First-principles data

Calculations on tistarite (Ti2O3) with PBE yield an average volume per atom of 11 A^3/atom. In experiments on it, the volume is 10.53 Å³/atom (diffraction). Calculations on a sheet of GaTeCl (space group Pnnm) (2 layers) with PBE+D3(BJ) yield an electron affinity (EA) of 4.3 eV. Calculations on the B4 MgS (10-10) surface (13.9-Å-thick slab) with HSE06@PBE yield an ionisation energy of 7.1 eV. With PBEsol, we obtain for perovskite LuCrO3 (remark: not the ground state) an average volume per atom of 10 A^3/atom. Calculations on the (100) surface of marcasite-type RuTe2 (space group Pnnm) (10.7 Å film) with rev-vdW-DF2 yield an E_vac − E_F of 4.0 eV. With PBE, we obtain for α-PbO2-type SnO2 (space group Pbcn, orthorhombic) a formation enthalpy of -1.6 eV per atom. Measurements on SnO2 (tetragonal, P42/mnm) find a formation enthalpy of -580.7 kJ/mol (298 K). With PBEsol, we obtain for the ScZnAlO4 (11-20) surface (space group R3m, rhombohedral) (6.4-Å-thick slab) an ionisation energy of 6.1 eV. Calculations on a neutral vacancy on the Ta sublattice (v_Ta) (site 1 of 2) in Ta2NbVN4 (space group Cm, monoclinic) (periodic cell with 24 atoms) with PBE yield an average displacement of first-nearest-neighbor atoms away from the defect site of 0.090 angstrom and a greatest distance moved by any host atom of 0.142 angstrom. Calculations on a neutral vacancy on the Li sublattice (VLi) (site 1 of 2) in Li2TaNbO6 (space group R3, rhombohedral) (periodic cell with 40 atoms) with PBE yield a net spin magnetic moment per cell of 1 μB and a maximum local spin moment of 0.059 μB. With r²SCAN+rVV10, we obtain for the TiSi3C4 (11-20) surface (space group P3m1, trigonal) (7.8-Å-thick slab) a theoretical bandgap of 1.0 eV. With SevenNet-l3i5 (machine-learned potential), we obtain for PdNi2 (space group P-3m1, trigonal) a lowest ω_opt(Γ) (< 0 if imaginary) of 83.70 cm^-1. Calculations on NaYAgIn (space group P4mm, tetragonal) with PET-OMat-S (machine-learned potential) yield an elastic tensor component C44 of 22.47 GPa, a Poisson's ratio from the Hill-averaged bulk and shear moduli of 0.247, a longitudinal wave velocity of the polycrystalline aggregate of 2.522 km s⁻¹, a v_t (polycrystal) of 1.461 km s⁻¹ and a Debye temperature from elastic constants of 164.1 K. With PBEsol, we obtain for the (10-10) surface of NiAs-type SnCu (space group P63/mmc) (10.7 Å film) (remark: doubtful) a density of states within about 0.2 eV of the Fermi energy of 0.436 states/eV per atom. Calculations on a (0001)-oriented slab of Al (roughly 12 Å in thickness, outermost Al sites occupied by Co) with PBE yield a net magnetic moment μ of 0.5 μB/atom. With PBE, we obtain for the (010) surface of Sc2GaN3 (space group Immm) (4.5 Å film) a theoretical bandgap of 1.4 eV. With PBE, we obtain for the RhCo2 (11-20) surface (space group P-3m1, trigonal) (5.2-Å-thick slab) a net magnetic moment μ of 1.5 μB/atom. With r2SCAN, we obtain for the Sc3Ga2N5 (100) surface (space group C2/m, monoclinic) (9.0-Å-thick slab) (remark: doubtful: it includes the strain energy of another functional's geometry) a surface energy per unit area of 2.8 J/m2. Calculations on In4Se3S (space group P2_1, monoclinic) with PBEsol yield a crystal density of 6.092 g cm⁻³, a mean NN distance of 2.594 angstrom, a lattice parameter a of 6.034 angstrom, a lattice constant b of 10.94 angstrom, a unit cell dimension c of 6.040 angstrom and an angle between the a and c axes of the conventional cell of 95.03 °. Calculations on a Ga dopant on an Al site (GaAl) in TaOs2Al (space group Fm-3m, cubic) (1-in-8 replacement) with revTPSS yield a density of states within about 0.4 eV of the Fermi energy of 0.068 states/eV per atom. With PBEsol, we obtain for LaAuSb2 (space group P4/nmm, tetragonal) a density of states within about 0.4 eV of the Fermi energy of 0.287 states/eV per atom. With SCAN, we obtain for the B1 PbTe (001) surface (12.9-Å-thick slab) (remark: doubtful: it includes the strain energy of another functional's geometry) a surface energy per unit area of 0.2 J/m2. Calculations on ferroelectric LiTaO3 with GW (G0W0 from PBEsol) yield a theoretical bandgap of 5.5 eV. Measurements on LiTaO3 (R3c) find a band gap of 4.71 eV (UV absorption edge). Calculations on gamma-Ir2Zn11 with PET-OMat-S (machine-learned potential) yield a formation enthalpy of -0.2 eV per atom. Calculations on a neutral vacancy on the As sublattice (VAs) (next to 1 Al and 3 Ga) in CuPt-ordered GaAlAs2 (periodic cell with 28 atoms) with PBEsol yield an average displacement of first-nearest-neighbor atoms away from the defect site of -0.282 angstrom and a greatest distance moved by any host atom of 0.305 angstrom.